According to HSE06+D3(BJ), lithium iodide (P63/mmc, No. 194) has a volume of 24 Å³/atom. Measurements on LiI (Fm-3m) find a volume of 27.00 Å³/atom (diffraction).

According to r²SCAN, intermetallic MgIr2Ga2 (P4/mbm, No. 127) (P = 1.5 GPa) has a density of states within about 0.2 eV of the Fermi level of 0.234 states/eV per atom.

At the r²SCAN level, SrCa4MgO6 (C2/m) shows a median energy of the optical transitions of 9.609 eV.

According to optB88-vdW, Cu2TeI6 (R-3, No. 148) has a lowest optical phonon at the zone centre (negative if imaginary) of 31.32 cm⁻¹.

According to HSE06, GaCa2BaO4F (I4/mcm, No. 140) has a calculated band gap of 5.9 eV.

According to OFR2, intermetallic Au5Cd4 (I4/mmm, No. 139) has a calculated band gap of 0.0 eV.

At the SevenNet-l3i5 (machine-learned potential) level, intermetallic Ti2Co3Al2 (R3m, No. 160) shows an elastic constant C44 of 38.49 GPa, a Poisson's ratio (Hill average) of 0.402, a longitudinal speed of sound in a polycrystal of 5.525 km/s, a transverse speed of sound in a polycrystal of 2.237 km/s and an elastic Debye temperature of 318.6 K.

According to rSCAN, RbBrCl2 (R-3m, No. 166) (biaxially strained by +1% in the (0001) plane) has a calculated band gap of 2.7 eV.

According to r²SCAN, ZrFeOs2B2 (zirconium iron osmium boride) (Cmmm, No. 65) (up-up-down spin configuration) has a density of states within about 0.4 eV of the Fermi level of 0.437 states/eV per atom, a spin polarisation near the Fermi level of -6.86 % and a largest spin moment on one atom of 2.061 μB.

According to G0W0+BSE, HfIn2SiO7 (Cm, No. 8) (under uniaxial strain of +1.6% in the [001] direction, other dimensions fixed) has a refractive index at 589 nm with excitons of 1.923.

At the LDA level, C7H4Cl2O (P21, No. 4) shows a volume of 11 Å³/atom. Measurements on C7H4Cl2O (P21) find a volume of 12.56 Å³/atom (120 K, diffraction).

At the MACE-MPA-0 (machine-learned potential) level, MnFe3B4 (C2/m) shows a transverse speed of sound in a polycrystal of 4.987 km/s and an elastic Debye temperature of 825.2 K.

At the r2SCAN+D3(BJ) level, KCl2 (potassium chloride) (C2/m, No. 12) shows an elastic Debye temperature of 198.8 K.

According to MACE-MPA-0 (machine-learned potential), Ta3Mn2Pd (P4/mmm) has a formation energy of -0.2 eV/atom.

According to rMGGAC, HgZn4S5 (mercury zinc sulfide) (I-4, No. 82) has a calculated band gap of 2.5 eV.

At the HSE06 level, InScY2Na4S8 (C2/m, No. 12) (biaxially strained by +1% in the (100) plane) shows an onset of strong absorption (10 per μm) of 3.507 eV, a reflectance at 589 nm of 17.61 %, a refractive index at 589 nm of 2.446, an extinction coefficient at 589 nm of 0.002, a refractive index at 193 nm of 2.612 and an extinction coefficient at 193 nm of 1.235.